{"formula": "W2MoSi6(110) surface", "sg": "No. 12", "case": "8.5-Å-thick slab", "xc": "PBEsol", "density of states within about 0.2 eV of the Fermi energy [states/eV per atom]": 0.383}
{"formula": "L12 LuPd3(111) surface", "case": "4.6-Å-thick slab", "xc": "PET-MAD-S 1.6 (machine-learned potential)", "surface energy γ [J/m^2]": 1.5}
{"formula": "ordered Ga0.5Al0.5Sb(11-20) surface", "sg": "No. 160", "case": "8.7-Å-thick slab", "xc": "PBEsol", "surface energy γ [J/m^2]": 0.6}
{"formula": "TlBiSeTe(11-20) surface", "sg": "No. 160", "case": "8.7-Å-thick slab", "xc": "PBEsol", "⟨dNN⟩ [Å]": 2.860, "geometric slab thickness excluding atomic radii [Å]": 6.663, "shortest interatomic distance [Å]": 2.710}
{"formula": "Ge", "sg": "Ia-3", "case": "B substituting for Ge, 1 in 32", "xc": "PBE", "ΔE_sub [eV]": 1.0}
{"formula": "orthorhombic GeS", "case": "sheet, 1-layer", "xc": "LDA", "theoretical direct band gap [eV]": 1.763, "expt.": "bulk GeS (Pnma): smallest direct gap 1.6 eV (single crystal, room-temperature absorption)"}
{"formula": "SrPd2As2", "sg": "No. 139", "xc": "PBE", "cell length a [Å]": 4.445, "unit-cell parameter c [Å]": 10.37, "expt.": "a = 4.383, c = 10.179 Å"}
{"formula": "BaCuGaP2", "sg": "No. 119", "case": "Cd_Ga center, on 1 of 5 sublattice sites", "xc": "PBE", "remark": "doubtful", "density of states within about 0.4 eV of the Fermi energy [states/eV per atom]": 0.204}
{"formula": "CsInTe3", "sg": "No. 14", "xc": "PET-OMat-S (machine-learned potential)", "incompressibility [GPa]": 6}
{"formula": "AlB2-type HfB2", "sg": "No. 191", "xc": "LDA", "density of states within about 0.2 eV of the Fermi energy [states/eV per atom]": 0.101}
{"formula": "phenacite-type Ge3N4(0001) surface", "case": "6.2-Å-thick slab", "xc": "SevenNet-0 (machine-learned potential)", "surface energy γ [J/m^2]": 1.8}
{"formula": "BiInSe3", "case": "sheet", "xc": "PBE+D3(BJ)", "electron affinity χ [eV]": 5.1}
{"formula": "γ-TiAl(101) surface", "sg": "No. 123", "case": "4.6-Å-thick slab", "xc": "PET-MAD-S 1.6 (machine-learned potential)", "surface energy γ [J/m^2]": 1.9}
{"formula": "L12 TiPt3(111) surface", "case": "6.8-Å-thick slab", "xc": "PET-OMat-S (machine-learned potential)", "surface energy γ [J/m^2]": 1.7}
{"formula": "LaAu2", "case": "(110) film, roughly 8 Å in thickness, outermost Au sites occupied by In", "xc": "PBEsol", "⟨dNN⟩ [Å]": 2.854, "thickness t measured between outermost atomic centres [Å]": 7.153, "shortest interatomic distance between a substituted site and the remainder of the film [Å]": 2.728}
{"formula": "TaNbN", "sg": "No. 157", "case": "C_N center (site 2 of 2), on 1 of 9 sublattice sites", "xc": "LDA", "remark": "doubtful: it includes the strain energy of another functional's geometry", "ΔE_sub [eV]": 2.1}
{"formula": "ScBSe3", "sg": "I-4m2", "case": "Ge substituting for B, under -1.5% of biaxial strain in the (001) plane (on the ordered crystal's own axes), 1 in 5", "xc": "PBE", "remark": "doubtful: the average over energy may be far from the value at the Fermi level itself, and can even change the other way", "density of states within about 0.4 eV of the Fermi energy [states/eV per atom]": 0.251}
{"formula": "Sn2S3Te", "sg": "P3m1", "case": "P substituting for Te, 1 in 4", "xc": "r2SCAN+rVV10", "density of states within about 0.4 eV of the Fermi energy [states/eV per atom]": 0.175}
{"formula": "Na2LiN3O6", "sg": "No. 8", "xc": "PBEsol", "cell length a [Å]": 7.552, "unit-cell parameter b [Å]": 10.27, "unit-cell parameter c [Å]": 5.272}
{"formula": "InGaAsSb", "sg": "No. 25", "case": "Sn_Ga center, on 1 of 8 sublattice sites", "xc": "WC", "theoretical electronic gap between occupied and empty levels [eV]": 0.000}
{"formula": "AsAlO3", "sg": "No. 160", "xc": "PBE", "cell length a [Å]": 5.351, "unit-cell parameter c [Å]": 7.013, "density [g/cc]": 4.293, "⟨dNN⟩ [Å]": 1.853, "average bond length from As to its 3 closest atoms [Å]": 1.860}
{"formula": "2H-Si0.5Ge0.5(10-10) surface", "case": "10.1 Å film with H-terminated surfaces", "xc": "PBEsol", "remark": "doubtful", "excess energy per unit surface area vs. the bulk and free H2 molecules [J/m^2]": 0.254}
{"formula": "ScTlS2", "sg": "No. 194", "case": "Ca_Tl center, on 1 of 8 sublattice sites", "xc": "r2SCAN", "ΔE_sub [eV]": -1.9}
{"formula": "CuAu-ordered InAlAs2", "sg": "P-4m2", "case": "Ge substituting for Al, under +3% of biaxial strain in the (001) plane, 1 in 8", "xc": "LDA", "remark": "doubtful: it includes the strain energy of another functional's geometry", "ΔE_sub [eV]": 1.5}
{"formula": "Sb2S3", "sg": "No. 12", "case": "sheet, 2-layer slab", "xc": "PBE+D3(BJ)", "ionization potential (IP) [eV]": 5.8}
{"formula": "Si2CGe(11-20) surface", "sg": "No. 156", "case": "5.2-Å-thick slab", "xc": "PBE", "remark": "doubtful", "density of states within about 0.2 eV of the Fermi energy [states/eV per atom]": 0.147}
{"formula": "WMoS3Te", "sg": "No. 156", "case": "I_Te center, on 1 of 4 sublattice sites", "xc": "optB88-vdW", "remark": "doubtful: it includes the strain energy of another functional's geometry", "ΔE_sub [eV]": 0.9}
{"formula": "Sc2SeTe2", "case": "sheet", "xc": "PBEsol", "remark": "doubtful", "ionization potential (IP) [eV]": 5.3}
{"formula": "antifluorite Mg2Ge", "sg": "Fm-3m", "case": "neutral Ge-on-Mg antisite, 24-atom cell, Ge-rich", "xc": "LDA", "remark": "doubtful: it includes the strain energy of another functional's geometry", "defect formation enthalpy ΔHf [eV]": 0.7}
{"formula": "CeZrO2S2", "sg": "No. 160", "case": "neutral Va_Ce center, 24-atom supercell, elemental reference states", "xc": "PBE+D3(BJ)", "defect formation enthalpy ΔHf [eV]": 6.7}
{"formula": "α-cristobalite SiO2", "sg": "P41212", "xc": "HSE06", "theoretical VBM–CBM gap [eV]": 7.4, "expt.": "SiO2 (amorphous, fused silica): band gap 9.0 eV (298 K)"}
{"formula": "ordered Si0.375Ge0.625", "sg": "No. 215", "case": "N_Ge center (next to 4 Ge), on 1 of 20 sublattice sites", "xc": "PET-MAD-S 1.6 (machine-learned potential)", "ΔE_sub [eV]": 2.0}